Calculated properties

BiNbO4 in C2/c was studied in TASK, where its photon energy at which the absorption coefficient reaches 10 μm⁻¹ equals 3.669 eV, its reflectivity R(λ = 589 nm) equals 17.21 %, its index of refraction n for 589 nm light equals 2.418, its optical extinction coefficient at a wavelength of 589 nm equals 0.000, its index of refraction n for 193 nm light equals 2.450 and its optical extinction coefficient at a wavelength of 193 nm equals 1.131. tetragonal FrLiHgS2 in I-4m2 was studied in r2SCAN, where its photon energy at which the absorption coefficient reaches 10 μm⁻¹ equals 2.626 eV, its reflectivity R(λ = 589 nm) equals 19.81 %, its index of refraction n for 589 nm light equals 2.586, its optical extinction coefficient at a wavelength of 589 nm equals 0.203, its index of refraction n for 193 nm light equals 2.348 and its optical extinction coefficient at a wavelength of 193 nm equals 1.340. rhombohedral B5AlN4As2 in R3 was studied in r2SCAN, where its photon energy at which the absorption coefficient reaches 10 μm⁻¹ equals 3.384 eV, its reflectivity R(λ = 589 nm) equals 22.80 %, its index of refraction n for 589 nm light equals 2.828, its optical extinction coefficient at a wavelength of 589 nm equals 0.000, its index of refraction n for 193 nm light equals 2.701 and its optical extinction coefficient at a wavelength of 193 nm equals 1.385. PbGe3Te4 in R3m (at 1 GPa) was studied in BEEF-vdW, where its photon energy at which the absorption coefficient reaches 10 μm⁻¹ equals 1.121 eV, its reflectivity R(λ = 589 nm) equals 59.17 %, its index of refraction n for 589 nm light equals 5.340, its optical extinction coefficient at a wavelength of 589 nm equals 3.482, its index of refraction n for 193 nm light equals 0.790 and its optical extinction coefficient at a wavelength of 193 nm equals 1.467. Within r²SCAN+D3(BJ), rhombohedral PtN2O2 in R-3m (-1.2% strain applied along the [1-100] axis) is found to have a photon energy at which the absorption coefficient reaches 10 μm⁻¹ of 2.610 eV, a reflectivity R(λ = 589 nm) of 19.78 %, an index of refraction n for 589 nm light of 2.602, an optical extinction coefficient at a wavelength of 589 nm of 0.000, an index of refraction n for 193 nm light of 1.853 and an optical extinction coefficient at a wavelength of 193 nm of 0.645. Within B1WC, orthorhombic Zn2Hg2SSe2Te in Amm2 (remark: doubtful: the run may have ended in a false, metastable or unconverged electronic or spin state) is found to have a photon energy at which the absorption coefficient reaches 10 μm⁻¹ of 2.027 eV, a reflectivity R(λ = 589 nm) of 30.34 %, an index of refraction n for 589 nm light of 3.348, an optical extinction coefficient at a wavelength of 589 nm of 0.565, an index of refraction n for 193 nm light of 1.985 and an optical extinction coefficient at a wavelength of 193 nm of 1.732. Within DD-r²SCANH, trigonal Rb2NaCoH6 in P-3m1 is found to have a photon energy at which the absorption coefficient reaches 10 μm⁻¹ of 8.313 eV, a reflectivity R(λ = 589 nm) of 4.449 %, an index of refraction n for 589 nm light of 1.535, an optical extinction coefficient at a wavelength of 589 nm of 0.000, an index of refraction n for 193 nm light of 1.741 and an optical extinction coefficient at a wavelength of 193 nm of 0.000. orthorhombic CN6O in Pnma (4 GPa) was studied in r²SCANh, where its photon energy at which the absorption coefficient reaches 10 μm⁻¹ equals 4.547 eV, its reflectivity R(λ = 589 nm) equals 11.66 %, its index of refraction n for 589 nm light equals 2.037, its optical extinction coefficient at a wavelength of 589 nm equals 0.000, its index of refraction n for 193 nm light equals 1.750 and its optical extinction coefficient at a wavelength of 193 nm equals 0.523. Within WC, cinnabar-type mercury(II) telluride is found to have a photon energy at which the absorption coefficient reaches 10 μm⁻¹ of 1.664 eV, a reflectivity R(λ = 589 nm) of 53.21 %, an index of refraction n for 589 nm light of 5.082, an optical extinction coefficient at a wavelength of 589 nm of 2.540, an index of refraction n for 193 nm light of 1.041 and an optical extinction coefficient at a wavelength of 193 nm of 1.512. As measured, HgTe (F-43m) has a refractive index of 3.7. chalcopyrite-type CuPN2 was studied in HSEsol, where its photon energy at which the absorption coefficient reaches 10 μm⁻¹ equals 4.639 eV, its reflectivity R(λ = 589 nm) equals 16.00 %, its index of refraction n for 589 nm light equals 2.333, its optical extinction coefficient at a wavelength of 589 nm equals 0.000, its index of refraction n for 193 nm light equals 2.585 and its optical extinction coefficient at a wavelength of 193 nm equals 0.955. hexagonal diamond elemental silicon was studied in AM05, where its photon energy at which the absorption coefficient reaches 10 μm⁻¹ equals 2.401 eV, its reflectivity R(λ = 589 nm) equals 42.22 %, its index of refraction n for 589 nm light equals 4.706, its optical extinction coefficient at a wavelength of 589 nm equals 0.151, its index of refraction n for 193 nm light equals 0.812 and its optical extinction coefficient at a wavelength of 193 nm equals 2.724. Experiment gives Si (Fd-3m) a refractive index of 3.4 (infrared). Within mBEEF, orthorhombic gallium sesquiselenide in Pnma (in the Sb2Se3 lattice) is found to have a photon energy at which the absorption coefficient reaches 10 μm⁻¹ of 2.324 eV, a reflectivity R(λ = 589 nm) of 26.86 %, an index of refraction n for 589 nm light of 3.115 and an optical extinction coefficient at a wavelength of 589 nm of 0.321. In the lab, unstrained Ga2Se3 (F-43m) shows a refractive index of 2.7 (Wemple-DiDomenico fit to the index from reflectance below the gap). Within TASK, Rb3CoH6 in Fm-3m is found to have a photon energy at which the absorption coefficient reaches 10 μm⁻¹ of 5.296 eV, a reflectivity R(λ = 589 nm) of 7.306 %, an index of refraction n for 589 nm light of 1.741, an optical extinction coefficient at a wavelength of 589 nm of 0.000, an index of refraction n for 193 nm light of 1.223 and an optical extinction coefficient at a wavelength of 193 nm of 1.660. SrPbMgH6 in P3m1 (+3.6% shear strain between [0001] and [1-100]) was studied in r2SCAN, where its photon energy at which the absorption coefficient reaches 10 μm⁻¹ equals 3.215 eV, its reflectivity R(λ = 589 nm) equals 22.44 %, its index of refraction n for 589 nm light equals 2.800, its optical extinction coefficient at a wavelength of 589 nm equals 0.000, its index of refraction n for 193 nm light equals 1.475 and its optical extinction coefficient at a wavelength of 193 nm equals 1.547. Within RS-DDH, cubic Ti4Co3IrAs4 in P-43m is found to have a photon energy at which the absorption coefficient reaches 10 μm⁻¹ of 2.183 eV, a reflectivity R(λ = 589 nm) of 50.09 %, an index of refraction n for 589 nm light of 5.830, an optical extinction coefficient at a wavelength of 589 nm of 0.266, an index of refraction n for 193 nm light of 2.043 and an optical extinction coefficient at a wavelength of 193 nm of 2.326. monoclinic auric chloride in P21/c was studied in M08-HX, where its photon energy at which the absorption coefficient reaches 10 μm⁻¹ equals 5.467 eV, its reflectivity R(λ = 589 nm) equals 10.19 %, its index of refraction n for 589 nm light equals 1.938, its optical extinction coefficient at a wavelength of 589 nm equals 0.000, its index of refraction n for 193 nm light equals 1.670 and its optical extinction coefficient at a wavelength of 193 nm equals 0.980. trigonal Hf2SnS4Se2 in P3m1 (+1.5% isotropic strain within the (0001) plane) was studied in LDA, where its photon energy at which the absorption coefficient reaches 10 μm⁻¹ equals 1.707 eV, its reflectivity R(λ = 589 nm) equals 40.56 %, its index of refraction n for 589 nm light equals 4.037, its optical extinction coefficient at a wavelength of 589 nm equals 1.340, its index of refraction n for 193 nm light equals 1.909 and its optical extinction coefficient at a wavelength of 193 nm equals 2.446. tetragonal Mg2Ti2Ir2InAl in P-4m2 (-1% isotropic strain within the (001) plane) was studied in r2SCAN, where its photon energy at which the absorption coefficient reaches 10 μm⁻¹ equals 1.483 eV, its reflectivity R(λ = 589 nm) equals 58.17 %, its index of refraction n for 589 nm light equals 5.544, its optical extinction coefficient at a wavelength of 589 nm equals 3.192, its index of refraction n for 193 nm light equals 1.526 and its optical extinction coefficient at a wavelength of 193 nm equals 2.191. orthorhombic Rb2Ag2TiSe4 in C222 was studied in r2SCAN, where its photon energy at which the absorption coefficient reaches 10 μm⁻¹ equals 2.365 eV, its reflectivity R(λ = 589 nm) equals 24.23 %, its index of refraction n for 589 nm light equals 2.932, its optical extinction coefficient at a wavelength of 589 nm equals 0.135, its index of refraction n for 193 nm light equals 2.083 and its optical extinction coefficient at a wavelength of 193 nm equals 1.048. monoclinic Ga2Al3P5 in Cm (+0.75% strain applied along the [100] axis) was studied in N12, where its photon energy at which the absorption coefficient reaches 10 μm⁻¹ equals 3.113 eV, its reflectivity R(λ = 589 nm) equals 29.06 %, its index of refraction n for 589 nm light equals 3.339, its optical extinction coefficient at a wavelength of 589 nm equals 0.001, its index of refraction n for 193 nm light equals 1.292 and its optical extinction coefficient at a wavelength of 193 nm equals 2.800. Within B3PW91, monoclinic Sb2STe2 in P2/m (+1% strain applied along the [010] axis) is found to have a photon energy at which the absorption coefficient reaches 10 μm⁻¹ of 1.453 eV, a reflectivity R(λ = 589 nm) of 60.36 %, an index of refraction n for 589 nm light of 6.290, an optical extinction coefficient at a wavelength of 589 nm of 3.214, an index of refraction n for 193 nm light of 1.019 and an optical extinction coefficient at a wavelength of 193 nm of 1.827. Within HSE06, hexagonal NaGaAsH in P63mc (in the NaGaPH lattice) is found to have a photon energy at which the absorption coefficient reaches 10 μm⁻¹ of 3.525 eV, a reflectivity R(λ = 589 nm) of 22.35 %, an index of refraction n for 589 nm light of 2.793, an optical extinction coefficient at a wavelength of 589 nm of 0.000, an index of refraction n for 193 nm light of 1.883 and an optical extinction coefficient at a wavelength of 193 nm of 1.920. Within r²SCAN+rVV10, orthorhombic TaReTe4 in Pmma is found to have a photon energy at which the absorption coefficient reaches 10 μm⁻¹ of 1.104 eV, a reflectivity R(λ = 589 nm) of 40.88 %, an index of refraction n for 589 nm light of 4.167, an optical extinction coefficient at a wavelength of 589 nm of 1.222, an index of refraction n for 193 nm light of 1.537 and an optical extinction coefficient at a wavelength of 193 nm of 2.146. HgMgTe2 in P3m1 was studied in HSE06, where its photon energy at which the absorption coefficient reaches 10 μm⁻¹ equals 2.023 eV, its reflectivity R(λ = 589 nm) equals 27.26 %, its index of refraction n for 589 nm light equals 3.087, its optical extinction coefficient at a wavelength of 589 nm equals 0.523, its index of refraction n for 193 nm light equals 1.818 and its optical extinction coefficient at a wavelength of 193 nm equals 2.434. Mg2InSbO6 in R3 (+2% uniaxial strain along [0001]) was studied in sX-LDA, where its photon energy at which the absorption coefficient reaches 10 μm⁻¹ equals 4.682 eV, its reflectivity R(λ = 589 nm) equals 9.292 %, its index of refraction n for 589 nm light equals 1.877, its optical extinction coefficient at a wavelength of 589 nm equals 0.000, its index of refraction n for 193 nm light equals 2.025 and its optical extinction coefficient at a wavelength of 193 nm equals 0.519. tetragonal indium(II) oxide in P41212 was studied in DD-RSH-CAM, where its photon energy at which the absorption coefficient reaches 10 μm⁻¹ equals 4.471 eV, its reflectivity R(λ = 589 nm) equals 10.59 %, its index of refraction n for 589 nm light equals 1.965, its optical extinction coefficient at a wavelength of 589 nm equals 0.000, its index of refraction n for 193 nm light equals 1.771 and its optical extinction coefficient at a wavelength of 193 nm equals 0.983. Within SCAN, BeO in P42/mnm is found to have a photon energy at which the absorption coefficient reaches 10 μm⁻¹ of 8.832 eV, a reflectivity R(λ = 589 nm) of 6.326 %, an index of refraction n for 589 nm light of 1.672, an optical extinction coefficient at a wavelength of 589 nm of 0.000, an index of refraction n for 193 nm light of 1.798 and an optical extinction coefficient at a wavelength of 193 nm of 0.000. Experiment gives BeO (P63mc) a refractive index of 1.724 (at 589 nm). monoclinic CdZnSnO4 in P2/m was studied in r2SCAN, where its photon energy at which the absorption coefficient reaches 10 μm⁻¹ equals 3.183 eV, its reflectivity R(λ = 589 nm) equals 15.01 %, its index of refraction n for 589 nm light equals 2.263, its optical extinction coefficient at a wavelength of 589 nm equals 0.060, its index of refraction n for 193 nm light equals 2.215 and its optical extinction coefficient at a wavelength of 193 nm equals 0.668. Within MGGAC, downeyite (selenious anhydride) is found to have a photon energy at which the absorption coefficient reaches 10 μm⁻¹ of 4.727 eV, a reflectivity R(λ = 589 nm) of 11.89 %, an index of refraction n for 589 nm light of 2.053, an optical extinction coefficient at a wavelength of 589 nm of 0.000, an index of refraction n for 193 nm light of 1.960 and an optical extinction coefficient at a wavelength of 193 nm of 1.338. Experiment gives it a refractive index of 1.76 (at 589 nm). orthorhombic Mg2TeO5 in Cmcm was studied in RS-DDH, where its photon energy at which the absorption coefficient reaches 10 μm⁻¹ equals 6.538 eV, its reflectivity R(λ = 589 nm) equals 6.326 %, its index of refraction n for 589 nm light equals 1.672, its optical extinction coefficient at a wavelength of 589 nm equals 0.000, its index of refraction n for 193 nm light equals 2.043 and its optical extinction coefficient at a wavelength of 193 nm equals 0.096. orthorhombic caesium lead triiodide in Cmcm ((001) biaxial strain, ε_∥ = +1.6%, ε_⊥ = 0) was studied in r2SCAN, where its photon energy at which the absorption coefficient reaches 10 μm⁻¹ equals 3.002 eV, its reflectivity R(λ = 589 nm) equals 16.61 %, its index of refraction n for 589 nm light equals 2.376, its optical extinction coefficient at a wavelength of 589 nm equals 0.000, its index of refraction n for 193 nm light equals 1.827 and its optical extinction coefficient at a wavelength of 193 nm equals 0.602. As measured, unstrained CsPbI3 (phase not stated) has a refractive index of 2.46 (at 435 nm). rhombohedral barium fluosilicate in R-3 (in the SrSiF6 lattice) was studied in HSE06 (remark: doubtful: it relaxed to a cell whose proportions differ from the given one's by over 8%), where its photon energy at which the absorption coefficient reaches 10 μm⁻¹ equals 10.75 eV, its reflectivity R(λ = 589 nm) equals 2.291 %, its index of refraction n for 589 nm light equals 1.357, its optical extinction coefficient at a wavelength of 589 nm equals 0.000, its index of refraction n for 193 nm light equals 1.404 and its optical extinction coefficient at a wavelength of 193 nm equals 0.000.